Simulation summary

[HSE] RuPtAl4 [R-3m], Ru_Al[0] defect (4-fold site), 24-atom cell: average DOS within approximately ±0.4 eV of the Fermi level = 0.393 states/eV per atom
[r2SCAN+SOC] Ba2LaAg6 [P6/mmm], (10-10) surface, 21.6 Å film: WF = 2.87 eV
[r²SCAN] MnCo2Sn [Fm-3m], Mg substituting for Sn, 1 in 8: average DOS within approximately ±0.4 eV of the Fermi level = 0.686 states/eV per atom, spin polarisation near the Fermi level = -11.60 %, net spin magnetic moment per cell = 40.85 μ_B, largest local spin magnetic moment μ_spin = 3.462 μ_B
[PET-OMAD-S (machine-learned potential)] TiCu3 [Pmmn], (100) facet, 6.4 Å film: surface energy σ = 1.91 J/m^2
[r²SCAN] orthorhombic perovskite CaCrO3, (001) facet, 5.2 Å film (remark: not the ground state): magnetic moment = 0.40 μB per atom
[SCAN+rVV10] cubic trimagnesium dinitride, Cr_Mg defect, 1 in 24 (remark: doubtful: it includes the strain energy of another functional's geometry): substitutional energy = 1.88 eV
[PBEsol+DMFT] Co2AgCu2 [P3m1], Li substituting for Ag (site 2 of 2), 25% Li: largest screened d-shell local moment in the paramagnetic phase = 1.147 μ_B, largest instantaneous d-shell magnetic moment = 1.728 μ_B
[GGA-PBEsol] Ti2Rh3Cu, (10-10) film, about 7 Å thick ({211} on the underlying cubic axes), with Ag for the outermost Cu: mean NN distance = 2.504 Å, thickness excluding van der Waals radii = 6.680 Å, nearest-neighbour separation between a substitutional atom and the host film = 2.717 Å
[HSE] FeCo4Ni8 [C2/m], (110) facet, 9.5 Å film: WF = 4.21 eV
[r²SCAN] CaInBr3, (010) film, about 14 Å thick: electron affinity χ = 2.85 eV
[DFT-LDA] rock-salt SnSe [Fm-3m], (110) surface, 12.6 Å film: electron affinity χ = 4.36 eV [measured: SnSe (orthorhombic (GeS-type, Pnma)): electron affinity 4.03 eV ((100) face, photoemission plus optical absorption)]
[DD-r2SCANH] Sn6SiO8 [I-4m2]: calculated widest gap in the density of states around E_F = 2.805 eV, calculated ε(lowest unoccupied) − ε(highest occupied) = 2.805 eV
[r²SCAN] TiCoSn [P63/mmc], (11-20) facet, 8.8 Å film: average DOS within approximately ±0.2 eV of the Fermi level = 0.981 states/eV per atom
[mTASK] LuBi2O4I [P4/mmm], Yb_Lu defect, 1 in 4 (remark: 4f levels left out): calculated widest gap in the density of states around E_F = 2.947 eV, calculated ε(lowest unoccupied) − ε(highest occupied) = 0.000 eV
[SevenNet-0 (machine-learned potential)] MnNiGe [Cmcm]: volume per atom = 12.6 Å³ per atom
[OFR2] V2NbTa2C5 [R-3m], neutral vanadium on the Ta site, 40-atom cell, from the pure elements (remark: doubtful: it includes the strain energy of another functional's geometry): ΔE_f = 0.23 eV
[HSE12] Hf3Ta2S3Se7 [P3m1]: average DOS within approximately ±0.4 eV of the Fermi level = 0.242 states/eV per atom
[r2SCAN+D3(BJ)] InGaSSe2 [R3m]: E_form = -0.75 eV atom⁻¹
[PET-MAD-S 1.6 (machine-learned potential)] ordered CaSn0.5Ge0.5Se2 [P2/m], Li_i[0] defect, 32-atom cell, from the pure elements: ΔE_f = -0.71 eV
[r²SCAN] ordered Mg0.25Zn0.75Cu [P4/mmm], Ga_Zn defect (site 3 of 3), 1 in 12: average DOS within approximately ±0.4 eV of the Fermi level = 0.245 states/eV per atom
[OFR2] CaSc2Cu9 [C2/m], Sc_Cu[0] defect (site 3 of 3), 36-atom cell (remark: doubtful: the k-mesh, or the interpolation on it, may be too coarse): average DOS within approximately ±0.4 eV of the Fermi level = 0.609 states/eV per atom
[HSE12s] BaMnP2Se8 [P-3], (10-10) facet, 10.5 Å film: ionization energy = 6.19 eV
[AM05] Ca3Au4Zn2In2 [P-3m1], neutral In-on-Zn antisite, 33-atom cell: average DOS within approximately ±0.4 eV of the Fermi level = 0.475 states/eV per atom
[GGA-PBEsol] PbCd7S8 [Amm2]: B_0 = 57 GPa
[r2SCAN+rVV10] Ir5Co3 [Cmmm], neutral Co vacancy (next to 2 Co and 10 Ir), 32-atom cell, Ir-rich: ΔE_f = 2.19 eV
[r²SCAN] Ag7In3 [C2/m]: E_form = -0.04 eV atom⁻¹
[optPBE-vdW] LaFe2Si [R-3m]: magnetic moment = 0.66 μB per atom
[GGA-PBEsol] ordered Mg0.5Hg0.5O [C2/c], (001) facet, 8.0 Å film: surface energy σ = 0.40 J/m^2
[r²SCAN] ordered Ge2.5Si1.5C [Imm2], (010) facet, 5.4 Å film: WF = 4.74 eV
[r2SCAN+D3(BJ)] Ta2BSe2 [R-3m], 2D slab, 3 layers: mean NN distance = 2.418 Å, thickness excluding van der Waals radii = 23.90 Å, mean interlayer spacing ⟨d⟩ = 9.001 Å
[r²SCAN] Ca4Ga2Al [R-3m], V_Ca[0] defect (11-fold site), 28-atom cell, from the pure elements: ΔE_f = 1.31 eV
[HSE] AgCd2GaTe4 [I-42m]: calculated widest gap in the density of states around E_F = 1.342 eV, calculated ε(lowest unoccupied) − ε(highest occupied) = 1.342 eV